When Hg6SeS2Te3 (#157) is calculated with DFT (PBEsol), the lattice parameter a is 7.630 Å, the cell parameter along the c axis is 7.237 Å, the crystallographic density Dx is 7.871 g/cm3, the average nearest-neighbor distance ⟨dNN⟩ is 2.631 Å, the distance from tellurium to the closest atom in its first coordination shell is 2.767 Å and the d_max from Te to its first coordination shell is 2.817 Å.
We ran r2SCAN meta-GGA on GeSb2Te4 (#119) and found that its lattice parameter a is 6.080 Å, its cell parameter along the c axis is 12.04 Å, its crystallographic density Dx is 6.165 g/cm3 and its average nearest-neighbor distance ⟨dNN⟩ is 3.009 Å. Measurements on GeSb2Te4 (stable, layered, R-3m) find a density of 6.467 g/cm³ (calculated from lattice parameters).
We ran r2SCAN meta-GGA on ordered GeSe0.5Te0.5 (#8) and found that its lattice parameter a is 7.655 Å, its b is 4.064 Å, its cell parameter along the c axis is 6.991 Å, its crystallographic density Dx is 5.654 g/cm3, its average nearest-neighbor distance ⟨dNN⟩ is 2.666 Å and its lattice angle β of the conventional cell is 108.2 degrees.
We ran DFT (PBEsol) on potassium silver vanadium selenide (K2AgVSe4) (#70) (-1% biaxial strain in the (001) plane) and found that its lattice parameter a is 5.817 Å, its b is 13.05 Å, its cell parameter along the c axis is 23.06 Å, its crystallographic density Dx is 4.196 g/cm3, its average nearest-neighbor distance ⟨dNN⟩ is 2.583 Å and its distance from vanadium to the closest atom in its first coordination shell is 2.303 Å. Experimentally, K2AgVSe4 (Fddd) has a = 5.972, b = 13.302, c = 23.099 Å (diffraction, on the paper's own axes).
When LiV2OF7 (Cm) is calculated with PBE+U, the lattice parameter a is 9.815 Å, the b is 6.044 Å, the cell parameter along the c axis is 6.452 Å and the lattice angle β of the conventional cell is 131.0 degrees.
When a sheet of WMoS4 (+3% uniaxial strain in its plane, at right angles to a shortest lattice vector) is calculated with DFT (PBEsol), the lattice parameter a is 3.125 Å, the b is 5.609 Å, the average nearest-neighbor distance ⟨dNN⟩ is 2.396 Å, the height difference Δz between the highest and lowest atoms is 3.100 Å, the distance from tungsten to the closest atom in its first coordination shell is 2.397 Å and the d_max from W to its first coordination shell is 2.414 Å.
When lead zirconium niobium oxide (Pb2ZrNbO6) (#123) (at 5 GPa) is calculated with DFT (PBEsol), the lattice parameter a is 4.054 Å, the cell parameter along the c axis is 8.118 Å, the crystallographic density Dx is 8.643 g/cm3, the average nearest-neighbor distance ⟨dNN⟩ is 2.180 Å, the distance from niobium to the closest atom in its first coordination shell is 1.982 Å and the d_max from Nb to its first coordination shell is 2.027 Å.
We ran r2SCAN meta-GGA on AuTe2I (#51) (-2.4% uniaxial strain along [010]) and found that its lattice parameter a is 13.10 Å, its b is 3.993 Å, its cell parameter along the c axis is 4.843 Å, its crystallographic density Dx is 7.593 g/cm3, its average nearest-neighbor distance ⟨dNN⟩ is 2.882 Å and its distance from gold to the closest atom in its first coordination shell is 2.696 Å. Experimentally, AuTe2I (Pmma) has a = 12.579, b = 4.056, c = 4.741 Å (diffraction, on the paper's own axes).